Computed values

When Cu2MgSiS4 in Pmn21, #31 is calculated with DFT-PBE, the volume is 19.1 Å³ per atom. Measurements on Cu2MgSiS4 (Pmn21) find a volume of 18.83 Å³/atom (293 K, diffraction).